DFT results

Formula, Space group, experiment, Method, Result
Ir1 Li2 O6 Sc1, "P2₁/c, #14", -, r2SCAN, absolute value of the nuclear quadrupole coupling constant of scandium 9.66 MHz; frequency of the uppermost Sc NQR line 2.00 MHz
Pd1 S2, "P2₁/c, #14", Pd1 S2 (Pbca): band gap = 0.7 eV, HSE06, theoretical VBM–CBM gap 1.49 eV
CaNi2Cu10, Fmmm, -, r2SCAN, principal EFG component Vzz at the Ca site -0.75 ×10²¹ V/m²; η of the EFG at Ca 0.10; absolute value of the nuclear quadrupole coupling constant of calcium 0.743 MHz; frequency of the uppermost Ca NQR line 0.159 MHz; principal EFG component Vzz at the Ni site -1.86 ×10²¹ V/m²; η of the EFG at Ni 0.76
Co1 Rh1 V6, "Pm3̄, #200", -, r2SCAN, Drude plasma frequency 3.10 eV; root-mean-square Fermi velocity 2.99 ×10⁵ m/s; figure of merit ρ0λ 16.4 ×10⁻¹⁶ Ω m²
H2 In1 O14 Rb3 Si5, "Cc, #9", -, r2SCAN, electron m* at 9° relative to [101̄] 0.47 mₑ; electron effective mass along [010] 0.48 mₑ; electron m* at 16° relative to [101] 0.50 mₑ
Hf3 Ni2 Zn1, "P4/mmm, #123", -, r2SCAN, shortest Hf–Ni distance 2.72 angstrom; shortest Hf–Zn distance 2.84 angstrom
Sc3IrAu2, P4/mmm, -, r2SCAN, V/N 18.4 Å3/atom
C1 La6 Pd2, "P2₁/c, #14", -, r2SCAN, elastic modulus c44 15.7 GPa; elastic modulus c55 2.8 GPa; elastic modulus c66 14.1 GPa; elastic modulus c15 -1.1 GPa; elastic modulus c25 3.3 GPa; elastic modulus c35 2.3 GPa
V2O3, Iba2, -, r2SCAN+U, effective mass of electrons 2.50 mₑ
NbPdAu, I4mm, -, r2SCAN, total DOS at the Fermi energy calculated with SOC 0.72 per eV per atom
Cu1 O6 Ra2 Te1, "C2/m, #12", -, r2SCAN+U, magnetic moment per atom 0.00 μ_B/atom
ordered ScPtIn₁.₅Ga₀.₅, "Cm, #8", -, r2SCAN, bandwidth of hyperbolic dispersion 0.00 eV; mean imaginary part of the interband dielectric function from 800 to 2500 nm 29
Ca1 S8 Zr4, "R3̄m, #166", -, r2SCAN, mean Bader basin volume V_Bader of Ca 13.5 Å3; mean Bader basin volume V_Bader of Zr 12.7 Å3; mean Bader basin volume V_Bader of S 30.1 Å3
Y2RuAuGa4, Amm2, -, r2SCAN, E_form -0.67 eV per atom
V3CrAl2C2, P3m1, -, r2SCAN, magnetic moment per atom 0.00 μ_B/atom
Ba6N3Te, P21/m, -, r2SCAN+rVV10, DOS(EF) 0.10 per eV per atom